Computed values

## BaCCuF$_{2}$O$_{3}$ (P6$_{3}$/m)
r²SCAN+rVV10 results
compression modulus: 79 GPa

## TlSe (R-3m)
r2SCAN results
volume: 28 Å³/atom
experiment: TlSe (I4/mcm): volume 28.02 Å³/atom (diffraction)